Formula, Symmetry, Case, Functional, Result, experiment
BiLi₂O₆Ta, R3, -, r2SCAN, theoretical widest gap near the Fermi level 2.121 eV; theoretical gap between filled and empty levels 2.121 eV, -
As₂B₅PSb₂, Imm2, -, HSE06, theoretical widest gap near the Fermi level 1.010 eV; theoretical gap between filled and empty levels 1.010 eV, -
In3Al3P2Sb4, P1, -, HSE06, theoretical widest gap near the Fermi level 0.580 eV; theoretical gap between filled and empty levels 0.580 eV, -
Cd₅S₆SeZn₂, R3m, -, HSE06, theoretical widest gap near the Fermi level 2.118 eV; theoretical gap between filled and empty levels 2.118 eV, -
AlCs₂F₆Na, Fm3̄m, "H at the F position, 1 of 24 replaced", PBEsol, theoretical widest gap near the Fermi level 5.247 eV; theoretical gap between filled and empty levels 5.247 eV, -
Mg₂PbS₄Sn, P2/m, -, LDA, theoretical widest gap near the Fermi level 0.601 eV; theoretical gap between filled and empty levels 0.601 eV, -
Al10Ge2O19, Cmc21, "N substituting for O (site 15 of 15), 1 in 38", RS-DDH, theoretical widest gap near the Fermi level 5.256 eV; theoretical gap between filled and empty levels 5.256 eV; net spin moment of the cell 1 μB; largest spin moment on one atom 0.644 μB, -
ilmenite-type zinc tin trioxide, -, "Ca at the Zn position, 1 of 8 replaced", DD-RSH-CAM, theoretical widest gap near the Fermi level 4.968 eV; theoretical gap between filled and empty levels 4.968 eV, "undoped ZnSnO3 (R-3): optical gap 3.7 eV (at an unstated temperature, by optical absorption)"
AgCNO, P2₁/m, "Cd at the Ag position, 1 of 8 replaced", HSE06+D3(BJ), theoretical widest gap near the Fermi level 2.353 eV; theoretical gap between filled and empty levels 0.000 eV, -
Hg₄Se₂Te₃Zn, Imm2, "neutral Te vacancy (site 1 of 3), 30 atoms/cell", PBEsol, theoretical widest gap near the Fermi level 0.306 eV; theoretical gap between filled and empty levels 0.306 eV, -
magnesium dicarbide (MgC₂), P4₂/mnm, "Te at the Mg position, 1 of 8 replaced", RS-DDH, theoretical widest gap near the Fermi level 2.062 eV; theoretical gap between filled and empty levels 2.062 eV, -
Rb3FeO3, C2/m, -, MS0, theoretical widest gap near the Fermi level 2.043 eV; theoretical gap between filled and empty levels 2.043 eV, -
w-boron nitride, -, "In at the B position, 1 of 36 replaced", WC, theoretical widest gap near the Fermi level 4.971 eV; theoretical gap between filled and empty levels 4.971 eV, "undoped BN (hexagonal, P63/mmc): band gap 6.4 eV (approximate)"
ordered Ga₀.₅Al₀.₅Sb, C222, "neutral native Ga interstitial, 24 atoms/cell", AM05, theoretical widest gap near the Fermi level 0.448 eV; theoretical gap between filled and empty levels 0.000 eV, -
TiMnPtAl, F-43m, "Ir substituting for Pt, 1 in 8", HSE06, theoretical widest gap near the Fermi level 0.658 eV; theoretical gap between filled and empty levels 0.658 eV; net spin moment of the cell 5 μB; largest spin moment on one atom 4.314 μB, -
Hg2Zn4SeTe5, P3m1, -, r²SCAN+D3(BJ), theoretical widest gap near the Fermi level 0.254 eV; theoretical gap between filled and empty levels 0.254 eV, -